First-principles data

| crystal | space group | case | functional | remark | result | lab value |
|---|---|---|---|---|---|---|
| Rh2PtNi | P4/mmm | Pd substituting for Ni, 1 in 8 | PBEsol | - | electronic density of states near the Fermi level (within about 0.4 eV) 1.459 states/eV per atom; degree of spin polarisation around EF -16.30 %; net spin magnetisation per cell 13.34 Bohr magnetons; largest atomic spin magnetic moment 0.851 Bohr magnetons | - |
| NbVW | Imma, orthorhombic | neutral W-site vacancy (v_{W}), 36-site supercell | HSEsol | - | electronic density of states near the Fermi level (within about 0.4 eV) 0.451 states/eV per atom | - |
| Sc2NiGa | P4/mmm, tetragonal | - | HISS | - | electronic density of states near the Fermi level (within about 0.4 eV) 0.407 states/eV per atom | - |
| Pd5HgP | P4/mmm, tetragonal | Au atom occupying a Hg lattice site (Au_{Hg}), on 1 of 4 sublattice sites | optB88-vdW | - | electronic density of states near the Fermi level (within about 0.4 eV) 0.459 states/eV per atom | - |
| copper(II) tantalate | P-1, triclinic | - | r²SCAN | not the ground state | largest atomic spin magnetic moment 0.704 Bohr magnetons | - |
| triclinic CaGe2O5 | - | Mg atom occupying a Ca lattice site (Mg_{Ca}), on 1 of 4 sublattice sites | vdW-DF-C09 | doubtful: it includes the strain energy of another functional's geometry | substitutional energy 1.76 eV | - |
| Ca3Mg2Ga4 | C2/m, monoclinic | - | r²SCAN | - | θD from the mean sound velocity 331.7 K | - |
| kesterite-type CZTSe | - | Cr atom occupying a Sn lattice site (Cr_{Sn}), with 20% chromium | HLE16 | - | calculated largest Eg near the Fermi energy 0.232 eV; calculated gap between the highest occupied and lowest unoccupied levels 0.156 eV | undoped Cu2ZnSnSe4 (I-4): band gap = 1.0 eV (direct) |
| Y2TaPd9 | P4/mmm, tetragonal | - | TPSS | - | electronic density of states near the Fermi level (within about 0.4 eV) 0.193 states/eV per atom | - |
| tetragonal magnesium orthotitanate | - | Sb atom occupying a Mg lattice site (Sb_{Mg}) (4-fold site), on 1 of 8 sublattice sites | r2SCAN+SOC | - | net spin magnetisation per cell 0.991 Bohr magnetons; largest atomic spin magnetic moment 0.425 Bohr magnetons; maximum magnitude of the site-projected orbital moment 0.006 Bohr magnetons | - |
| Zr2Ni4ZnAl | P-3m1 | (10-10) surface, 3.5 Å film | LDA | - | electronic density of states near the Fermi level (within about 0.2 eV) 1.001 states/eV per atom | - |
| Zr2Ti2CrN5 | I4mm, tetragonal | - | PBEsol | not the ground state | formation energy per atom -1.58 eV atom⁻¹ | - |
| SrReO3 | C2/m, monoclinic | (1 0 0) surface plane, thickness t = 12.3 Å | LDA | - | calculated bandgap energy 0.54 eV | - |
| Ca2PbI6 | P-31m, trigonal | neutral I-site vacancy (V_{I}), 27-site supercell | r2SCAN+rVV10 | - | calculated largest Eg near the Fermi energy 1.833 eV; calculated gap between the highest occupied and lowest unoccupied levels 1.081 eV | - |
| CsCl-type PdIn | - | - | rev-vdW-DF2 | - | electronic density of states near the Fermi level (within about 0.4 eV) 0.372 states/eV per atom | - |
| Mo3S3Se2Te | P3m1 | neutral Te interstitial, 36-atom cell, from the pure elements | r2SCAN+D3(BJ) | - | formation energy E_f 2.85 eV | - |
| VRu2Ga | P42/mmc, tetragonal | - | HLE17 | - | electronic density of states near the Fermi level (within about 0.4 eV) 0.617 states/eV per atom | - |
| Ta2Ru5As | Pbam, orthorhombic | (1 0 0) surface plane, thickness t = 13.5 Å | r²SCAN | - | WF 4.22 eV | - |
| Mg2HgZnS4 | P3m1, trigonal | - | r²SCAN | - | formation energy per atom -1.12 eV atom⁻¹ | - |
| Ca2Rh3Al | R-3m | neutral Rh-on-Al antisite, 24-atom cell | r²SCAN | - | average outward displacement of the defect's nearest neighbors 0.048 Å; largest host-atom relaxation distance 0.057 Å | - |
| skippenite (Bi2Se2Te) | R-3m | Lu substituting for Bi, 12.5% Lu | HSE06+D3 | - | calculated largest Eg near the Fermi energy 1.522 eV; calculated gap between the highest occupied and lowest unoccupied levels 1.522 eV | undoped Bi2Se2Te (alloy, R-3m): band gap = 0.25 eV (ARPES at 10-80 K) |
| MgCdHgTe3 | Cm, monoclinic | - | MACE-MPA-0 (machine-learned potential) | - | compression modulus 34 GPa | - |
| Y4SiAsS2 | P2/m, monoclinic | - | r2SCAN+rVV10 | doubtful | electronic density of states near the Fermi level (within about 0.4 eV) 0.213 states/eV per atom | - |
| MoGeSi | P4/nmm, tetragonal | (1 0 0) surface plane, thickness t = 3.4 Å | r²SCAN | - | electronic density of states near the Fermi level (within about 0.2 eV) 0.381 states/eV per atom | - |